Computed values

## tetragonal MgSc₄Ag₅ in P4/mmm, #123
r²SCAN results
unit-cell parameter a: 3.387 Å
c-axis lattice parameter: 17.09 Å

## 1T-NbTe2 in P-3m1, Sn substituting for Te, 5.56% Sn
r2SCAN+D3(BJ) results
remark: doubtful: the cells may differ in a second way, such as a distortion that only some of them made, so their differences needn't come from the stated change
unit-cell parameter a: 3.679 Å
c-axis lattice parameter: 6.762 Å
doped-site bond distance d_avg, averaged over the 3 nearest neighbours: 2.941 Å
change in cell volume per atom: -1.934 %

## Fe3Al in Fm-3m, Re substituting for Fe (next to 8 Fe), 1 in 24
r²SCAN results
unit-cell parameter a: 5.803 Å
doped-site bond distance d_avg, averaged over the 8 nearest neighbours: 2.559 Å
change in cell volume per atom: 0.893 %

## monoclinic YHSe₂ in P2₁/m, #11
HSE06+D3 results
unit-cell parameter a: 5.613 Å
b lattice parameter: 4.155 Å
c-axis lattice parameter: 8.490 Å
density: 4.157 g/cm3
mean distance to the closest neighbouring atom: 2.143 Å
conventional-cell β: 90.69 deg

## orthorhombic Ta₃N₅ in Cmcm, #63
r²SCAN results
unit-cell parameter a: 3.873 Å
b lattice parameter: 10.26 Å
c-axis lattice parameter: 10.30 Å
measured: a = 3.893, b = 10.264, c = 10.264 Å (diffraction, on the paper's own axes)

## La2Pt4Ga3Si in C222, Ge substituting for Ga (5-fold site), 1 in 9
r²SCAN results
unit-cell parameter a: 5.952 Å
b lattice parameter: 6.352 Å
c-axis lattice parameter: 10.16 Å
doped-site bond distance d_avg, averaged over the 5 nearest neighbours: 2.531 Å
change in cell volume per atom: -0.161 %

## Sc3Cu4Ge4 in C2/m, Mn substituting for Sc (6-fold site), 1 in 9
r²SCAN results
unit-cell parameter a: 7.633 Å
b lattice parameter: 13.22 Å
c-axis lattice parameter: 4.011 Å
doped-site bond distance d_avg, averaged over the 6 nearest neighbours: 2.805 Å
change in cell volume per atom: -0.494 %

## Zr7TiN8 in P4/mmm, Hf substituting for Zr (site 2 of 3), 1 in 14
r²SCAN results
unit-cell parameter a: 6.429 Å
c-axis lattice parameter: 4.551 Å
doped-site bond distance d_avg, averaged over the 6 nearest neighbours: 2.240 Å
change in cell volume per atom: -0.236 %